Calculated properties

* CuFeCl4 [Cmmm]: DFT-PBE net magnetization 0.72 μB per atom
* AgCuHgI4 [P222]: vdW-DF directional harmonic mean hole mass ⟨1/mh*⟩⁻¹ 0.641 m_0
* ordered ZnSe0.5Te0.5 [P3m1], -3.6% [0001] uniaxial strain: DFT-r2SCAN mean transverse normal strain 0.890 %
* ordered W0.5Mo0.5Te2 [P-6m2]: rev-vdW-DF2 a-axis lattice constant 3.535 Å, unit-cell edge length c 14.09 Å, density ρ 8.604 g/cm^3, average nearest-neighbour interatomic distance 2.734 Å
* SrRh2 [Fd-3m]: DFT-PBEsol near-Fermi-level density of states (DOS, window half-width ≈ 0.2 eV) 1.149 states/eV per atom
* MnPtNi2 [R-3m]: DFT-PBE (remark: not the ground state; doubtful: it includes the strain energy of another functional's geometry) E_form 0.02 eV atom⁻¹
* orthorhombic germanium monoselenide, +0.75% [001] uniaxial strain: GW (G0W0 from PBE) computed band gap 1.17 eV [experimental value: unstrained GeSe (Pnma): band gap 1.08 eV (indirect)]
* wurtzite InN [P63mc]: PET-OMAD-S (machine-learned potential) volume 15.5 Å³/atom [experimental value: volume 15.39 Å³/atom (diffraction)]
* ordered Mg0.25Zn0.75S [P3m1]: r²SCAN+D3(BJ)-ATM (remark: without LO-TO splitting) maximum zone-center phonon frequency (no LO-TO splitting) 399 cm^-1
* rocksalt hafnium mononitride [Fm-3m]: DFT (LDA) E_form -2.27 eV atom⁻¹ [experimental value: formation enthalpy -373.6 kJ/mol, or -1.936 eV/atom (cubic, 298 K)]
* vacancy-ordered double perovskite rubidium hexachlorostannate(IV), -3% [110] uniaxial strain: DFT-PBEsol average ε∞ 3.001, long-wavelength index of refraction (isotropic average) 1.732 [experimental value: unstrained Rb2SnCl6 (Fm-3m): refractive index 1.665 (powder, at 589 nm, grain immersion in white light)]
* TiSnTe4 [P3m1]: rev-vdW-DF2 a-axis lattice constant 3.959 Å, unit-cell edge length c 13.18 Å, density ρ 6.282 g/cm^3, average nearest-neighbour interatomic distance 2.875 Å
* YPtCu4 [F-43m]: PET-OMat-S (machine-learned potential) volume 14.6 Å³/atom
* ordered AgCl0.25I0.75 [Cm], under 0.5 GPa pressure: DFT-PBEsol volume 31.1 Å³/atom
* AgNbS3 [R3], R3-ordered, unlike-pair fraction 50%: DFT-PBE computed band gap 0.20 eV
* TaCr7Co4As12 [Pm]: DFT-PBE volume 15.0 Å³/atom